Sb6SSe4Te4, Si atom occupying a Sb lattice site (site 3 of 4) in a sheet, 16.7% Si substitution
functional: PBEsol+D3
remark: doubtful
net spin magnetic moment per cell: 0.220 μB
largest local magnetic moment (spin contribution): 0.030 μB

Hf2CN(010) surface (space group No. 12), thickness t = 4.9 Å
functional: r2SCAN
remark: doubtful
electronic density of states near the Fermi level (within about 0.2 eV): 0.385 states/eV per atom

WSTe (space group No. 187), I atom occupying a Te lattice site, substituted fraction x = 1/8
functional: MACE-MPA-0+D3(BJ) (machine-learned potential)
ΔE_sub: 0.29 eV

PdNiAgIn2 (space group No. 156)
functional: SevenNet-0 (machine-learned potential)
modulus of rigidity (Hill average): 20.32 GPa
E_VRH: 56.82 GPa
elastic constant C11: 117.5 GPa
elastic constant C12: 84.80 GPa
elastic constant C13: 70.32 GPa
elastic constant C33: 151.4 GPa

wolframite-type ScTaO4 (space group P2/c)
functional: LDA
mean atomic volume: 11.3 A^3/atom

β-tin Si (space group No. 141), neutral interstitial Si, 32-atom supercell, elemental reference states
functional: GFN1-xTB (tight binding)
energy of formation: 1.50 eV

ordered Mg0.2Cd0.2Zn0.6S (space group No. 160)
functional: PBEsol
lattice constant a: 3.885 Å
lattice parameter c: 48.08 Å
mass density: 3.910 g/cm3
mean nearest-neighbour (NN) spacing: 2.351 Å
min. internuclear distance: 2.310 Å

HfSnW2O10 (space group Pm)
functional: r2SCAN
mean atomic volume: 12.8 A^3/atom

ordered MgGa0.5Al1.5O4 (space group No. 8), neutral O-site vacancy (site 1 of 8), calculated in a cell of 28 atoms
functional: PBE0@PBE
remark: doubtful
calculated largest eigenvalue gap in the neighborhood of the Fermi level: 2.846 eV

Hf3C2N (space group No. 71)
functional: SevenNet-0 (machine-learned potential)
mean atomic volume: 12.3 A^3/atom

K2RhF6 (space group No. 164), neutral K-site vacancy, calculated in a cell of 27 atoms
functional: HSE06
net spin magnetic moment per cell: 4 μB
largest local magnetic moment (spin contribution): 0.762 μB

alpha-GeSe (space group Pnma), sheet, 4 layers
functional: LDA
EA: 3.90 eV
experimental value: GeSe (Pnma): electron affinity 4.27 eV (ionisation energy less the band gap)